Calculated properties

formula; space group; system; theory; remark; volume [Å³/atom]; expt.
Ga3PAs2; Cc; -; GFN1-xTB (tight binding); -; 23.5; -
orthorhombic AgCuNiSn; Pmm2, orthorhombic; -; PBE; -; 15.9; -
wurtzite ZnTe; P63mc; -; PBE+D3(BJ); -; 28.2; volume = 27.59 Å³/atom (diffraction)
tetragonal ordered In₀.₅Ga₀.₅N; P4̄m2, tetragonal; -; LDA; -; 13.1; -
monoclinic ordered MoS₁.₅Se₀.₅; P2₁/m, monoclinic; +2.4% (001) biaxial strain; GFN1-xTB (tight binding); doubtful: it relaxed to a cell whose proportions differ from the given one's by over 8%; 19.3; -
monoclinic ordered YSc₀.₅Al₀.₅N₂; P2/m, monoclinic; -; PBE; -; 12.5; -
EuCdZnP2; P3m1; -; MACE-MPA-0 (machine-learned potential); -; 21.7; -
GeAs2S2Te2; I-4m2; -; PET-OMat-S (machine-learned potential); -; 24.0; -
rhombohedral TiTaCAl; R3m, rhombohedral; -3% axial strain in the [112̄0] direction; PBE; -; 14.1; -
monoclinic ordered Zn₀.₅Cd₀.₅WO₄; P2, monoclinic; +0.8% axial strain in the [100] direction; r2SCAN; -; 11.9; -
CuPt-ordered In₀.₅Ga₀.₅As; -; -1% (0001) biaxial strain; PBEsol; -; 25.2; -
monoclinic HfVO₄; Pc, monoclinic; -; SevenNet-0 (machine-learned potential); -; 11.0; -
rhombohedral RuNiSi₄; R3̄m, rhombohedral; -; r2SCAN; -; 13.9; -
Sc2YInN4; Pmm2; -; PET-OMat-S+D3(BJ) (machine-learned potential); -; 12.4; -
tetragonal IrRhAl₂; P4/mmm, tetragonal; -; PBEsol; -; 13.3; -
trigonal PtNiAl₃; P3m1, trigonal; -1.5% (112̄0) biaxial strain; r2SCAN; -; 14.5; -
cubic Li₂O; Pn3̄m, cubic; -; r2SCAN; -; 11.9; Li2O (Fm-3m): volume = 8.19 Å³/atom (diffraction)
wurtzite AlP; P6₃mc, hexagonal; -; GFN1-xTB (tight binding); -; 21.5; -
orthorhombic H₂HgSnO₄; Pmc2₁, orthorhombic; +2% (001) biaxial strain; SevenNet-0 (machine-learned potential); -; 11.7; -
orthorhombic HfZrNbN₃; Imm2, orthorhombic; -0.8% (001) biaxial strain; PBE; -; 11.4; -
trigonal GaAl₂PAs₂; P3m1, trigonal; -; PBE; -; 22.8; -
monoclinic ordered Ge₀.₂₅Si₀.₇₅O₂; P2/m, monoclinic; +1% (001) biaxial strain; PBEsol; -; 8.3; -
trigonal RuCoNi; P3m1, trigonal; +3% (0001) biaxial strain; PET-OMat-S (machine-learned potential); -; 12.6; -
tetragonal SnMgS₂; P4mm, tetragonal; pressurized to 2 GPa; LDA; -; 21.3; -
orthorhombic SrZrO₃; Cmcm, orthorhombic; -; rigid-ion Morse (force field); -; 14.1; SrZrO3 (Pnma): volume = 13.79 Å³/atom (diffraction)
trigonal HfTe₂; P3̄m1, trigonal; -; r²SCAN+rVV10; -; 30.9; -
hexagonal ThFe₂H₂; P6/mmm, hexagonal; -; r2SCAN; -; 12.2; -
tetragonal LuNi₄C₄; P4₂/n, tetragonal; -; PBE; -; 10.1; -
trigonal ordered CdS₀.₂₅Se₀.₂₅Te₀.₅; P3m1, trigonal; -1% axial strain in the [0001] direction; MACE-MPA-0 (machine-learned potential); -; 32.4; -
tetragonal ordered Si₀.₅Ge₀.₅; I4̄m2, tetragonal; -; PET-OMat-S (machine-learned potential); -; 17.4; -
TaNbCN; P4/mmm; +2.4% biaxial strain in the (100) plane; BLYP; -; 11.9; -
Bi3SbTe6; R-3m; -; GFN1-xTB (tight binding); -; 30.2; -